{"formula": "layered lithium niobite", "xc": "DD-PBE0", "calculated largest gap near EF [eV]": 2.383, "calculated energy separation between the highest filled and lowest empty states [eV]": 2.383}
{"formula": "ScSbSe₃", "case": "Cd(Sb) in a sheet, 1 out of 4", "xc": "DFT-HSE06", "calculated largest gap near EF [eV]": 1.500, "calculated energy separation between the highest filled and lowest empty states [eV]": 0.000}
{"formula": "Na2YScSe4", "sg": "P2/m", "case": "S substituting for Se (next to 3 Na, 2 Sc and 1 Y), 12.5% S", "xc": "DFT-r2SCAN", "calculated largest gap near EF [eV]": 1.892, "calculated energy separation between the highest filled and lowest empty states [eV]": 1.892}
{"formula": "Li4ZnN2", "sg": "R-3m", "case": "neutral N vacancy, 28-atom cell", "xc": "DFT-PBEsol", "calculated largest gap near EF [eV]": 0.580, "calculated energy separation between the highest filled and lowest empty states [eV]": 0.000}
{"formula": "cubic perovskite strontium titanium trioxide", "expt.": "band gap = 3.2 eV (powder, photoelectrochemical photocurrent spectrum)", "xc": "LAK", "calculated largest gap near EF [eV]": 2.450, "calculated energy separation between the highest filled and lowest empty states [eV]": 2.450}
{"formula": "orthorhombic Sc₂In₃AlN₆", "sg": "Pmm2", "case": "C(N) (site 4 of 6), 1 out of 12", "xc": "DFT-HSE06", "remark": "doubtful: the k-mesh, or the interpolation on it, may be too coarse", "calculated largest gap near EF [eV]": 1.367}
{"formula": "Ba2AlTaO6", "sg": "R-3m", "xc": "HISS", "calculated largest gap near EF [eV]": 5.679, "calculated energy separation between the highest filled and lowest empty states [eV]": 5.679}
{"formula": "orthorhombic barium silicide", "case": "Zn(Si) (site 1 of 3), 1 out of 32", "expt.": "undoped BaSi2 (orthorhombic BaSi2 type, Pnma): band gap = 1.3 eV (300 K, indirect)", "xc": "DFT-PBEsol", "calculated largest gap near EF [eV]": 0.577, "calculated energy separation between the highest filled and lowest empty states [eV]": 0.577}